Calculated properties

orthorhombic Sr2OI2 (Ibam), (100) in-plane biaxial strain of -1% by r2SCAN => lattice constant a 7.685 Å, lattice constant b 12.96 Å, lattice constant c 6.444 Å, density 4.606 g/cm³, mean distance to the nearest neighbour 2.780 Å, shortest distance from O to its first shell of neighbours 2.374 Å; vs experimental value: Sr2OI2 (Ibam): a = 7.452, b = 12.983, c = 6.492 Å (re-indexing of a published X-ray powder pattern, on the paper's own axes)
tetragonal MgLa2 (I4/mmm) by PBEsol => lattice constant a 3.914 Å, lattice constant c 12.27 Å, density 5.338 g/cm³, mean distance to the nearest neighbour 3.371 Å
rhombohedral Ba2SrRuO6 (R-3) by PBEsol (remark: not the ground state) => lattice constant a 6.060 Å, lattice constant c 14.33 Å, density 6.114 g/cm³, mean distance to the nearest neighbour 2.115 Å
triclinic WSCl4 (P-1) by r²SCAN+D3(BJ) => lattice constant a 6.067 Å, lattice constant b 6.922 Å, lattice constant c 8.200 Å, density 3.816 g/cm³, mean distance to the nearest neighbour 2.227 Å; vs experimental value: a = 6.092 Å (single crystal, single-crystal X-ray diffraction, on the paper's own axes), density = 3.76 g/cm³ (single crystal, X-ray density, X-ray diffraction)
monoclinic Pb2CdSn3Se6 (C2/m) by r2SCAN => lattice constant a 18.59 Å, lattice constant b 4.289 Å, lattice constant c 8.577 Å, density 6.779 g/cm³, mean distance to the nearest neighbour 2.868 Å, β of the conventional cell 103.6 °
trigonal TaW2Mo2C5 (P3m1) by r2SCAN => lattice constant a 2.934 Å, lattice constant c 14.20 Å, density 12.56 g/cm³, mean distance to the nearest neighbour 2.194 Å
LaCO (C2/m) by HSE06 => lattice constant a 7.055 Å, lattice constant b 3.992 Å, lattice constant c 7.341 Å, density 5.387 g/cm³, mean distance to the nearest neighbour 2.010 Å, β of the conventional cell 95.37 °
orthorhombic LiGaF4 (Cmmm) by r2SCAN => lattice constant a 6.286 Å, lattice constant b 6.611 Å, lattice constant c 2.989 Å, density 4.082 g/cm³, mean distance to the nearest neighbour 1.901 Å
cubic Ba (Im-3m) by PBEsol => lattice constant a 4.879 Å, density 3.927 g/cm³, mean distance to the nearest neighbour 4.225 Å, shortest distance from Ba to another atom 4.225 Å; vs experimental value: a = 5.025 Å (300 K, diffraction), density = 3594 kg/m³, or 3.594 g/cm³ (bcc)
tetragonal BaTiN2 (I-42d) by r2SCAN => lattice constant a 5.783 Å, lattice constant c 8.152 Å, density 5.194 g/cm³, mean distance to the nearest neighbour 2.136 Å, shortest distance from Ti to its first shell of neighbours 1.922 Å, longest distance from Ti to its first shell of neighbours 1.922 Å
Cd2SSe (I41/amd), -0.75% biaxial strain in the (001) plane by r2SCAN => lattice constant a 5.534 Å, lattice constant c 11.20 Å, density 6.505 g/cm³, mean distance to the nearest neighbour 2.729 Å, shortest distance from Cd to its first shell of neighbours 2.716 Å, longest distance from Cd to its first shell of neighbours 2.883 Å
CsRb2MgBr5 (Immm) by r2SCAN => lattice constant a 5.282 Å, lattice constant b 7.940 Å, lattice constant c 16.02 Å, density 3.596 g/cm³, mean distance to the nearest neighbour 2.969 Å, shortest distance from Cs to its first shell of neighbours 3.877 Å